Calculated properties

- PtCo2Mn (P4/mmm): PBEsol+DMFT calculated band gap 0.00 eV
- GeS2 (I-42d), +1.5% equibiaxial strain in (001): DFT-PBEsol calculated band gap 2.36 eV; vs experiment: unstrained GeS2 (amorphous, glass): optical gap = 3.2 eV (approximate)
- Ga2MnBaGe (P4/mmm), +2.4% (100) biaxial strain, out-of-plane dimension fixed: N12 calculated band gap 0.00 eV
- Pd5Ag3 (Cmmm), +1.6% uniaxial strain along [010], other dimensions held: AM05 calculated band gap 0.00 eV
- Ca4AsP11 (P1), +1% biaxial strain in the (100) plane: DFT-PBEsol calculated band gap 0.81 eV
- ZnO (F-43m): DFT-PBEsol calculated band gap 0.58 eV; vs experiment: band gap = 3.27 eV (zinc blende)
- ordered In0.5Al0.5S (Cc), at the lattice parameters of InAlSe2: B1WC calculated band gap 2.37 eV
- BaSb2O6 (C2/m): hybrid DFT (HSE06) calculated band gap 3.61 eV
- InCoIrLu (F-43m): DFT (r2SCAN) calculated band gap 0.00 eV
- ordered In0.8Al0.2Sb (I-4): PBE0 calculated band gap 1.21 eV
- GaAlSc (Cmcm), at the lattice parameters of ScAlSi: DFT-PBEsol calculated band gap 0.00 eV
- chalcopyrite ZnGeN2: DFT-PBEsol calculated band gap 1.61 eV; vs experiment: ZnGeN2 (Pna21): band gap = 3.2 eV (powder, diffuse reflectance at room temperature)
- ordered Cd0.4Hg0.4Zn0.2S (R3m), +1.5% (0001) biaxial strain, out-of-plane dimension fixed: hybrid DFT (HSE06) calculated band gap 1.12 eV
- Nb2Cu (I4/mcm): hybrid DFT (HSE06) calculated band gap 0.00 eV
- Ni2Te (Cmcm), +1.5% equibiaxial strain in (010): r2SCAN+rVV10 calculated band gap 0.00 eV
- PbLi2GeSe4 (I-42m): SOGGA11-X calculated band gap 4.05 eV
- ordered Al1.5In0.5S3 (Cm), +3% equibiaxial strain in (001): r2SCAN+D4 calculated band gap 3.04 eV
- BiScS3 (R3c): hybrid DFT (HSE06) calculated band gap 2.46 eV
- ordered InGaS2.5Se0.5 (C2), -4.5% [100] uniaxial strain: hybrid DFT (HSE06) calculated band gap 1.03 eV
- ordered Ge0.25Si0.75 (P-6m2), -3% equibiaxial strain in (0001): hybrid DFT (HSE06) calculated band gap 0.85 eV
- orthorhombic SiS2 (Ibam): DFT (LDA) calculated band gap 2.53 eV
- TaAg2PO6 (P-1): hybrid DFT (HSE06) calculated band gap 3.70 eV
- V3S2 (I4/mmm): r2SCAN+D3(BJ)-ATM calculated band gap 0.00 eV
- ordered HgS0.25Te0.75 (C2/m): hybrid DFT (HSE06) calculated band gap 0.00 eV
- GaTaZrC (P-3m1): DFT (r2SCAN) calculated band gap 0.00 eV
- ordered Cd0.25Zn0.75WO4 (P2), -1% equibiaxial strain in (100): HISS calculated band gap 5.15 eV
- GaNi3Si2 (P6/mmm): PBEsol+DMFT calculated band gap 0.00 eV
- ordered Mg0.5Cd0.5Sc (Fm-3m): DFT-PBEsol calculated band gap 0.00 eV
- Sc2AsPSe6Te2 (P1): HLE16 calculated band gap 0.55 eV
- α-rhombohedral B: DFT-PBEsol calculated band gap 1.32 eV; vs experiment: B (phase not stated): band gap = 1.55 eV (298 K)
- ordered Sn0.5Ge0.5S0.25Se0.75 (R3m), -1.5% [11-20] uniaxial strain: hybrid DFT (HSE06) calculated band gap 0.25 eV
- Mg3HgTe4 (P-43m), at 2 GPa: RS-DDH+SOC calculated band gap 1.99 eV